DFT results

[GGA-PBEsol] monoclinic CoSb2 (space group P21/c), -1.2% uniaxial strain along [100]: lattice parameter a = 6.361 Å, b = 6.335 Å, unit-cell edge length c = 6.469 Å, crystal density = 8.607 g/cc, mean nearest-neighbour distance = 2.498 Å, shortest Co nearest-neighbour distance = 2.476 Å; vs observed: CoSb2 (P21/c): a = 6.508, b = 6.388, c = 6.543 Å (powder, on the paper's own axes); unstrained CoSb2 (P21/c): density = 8.34 g/cm³ (300 K)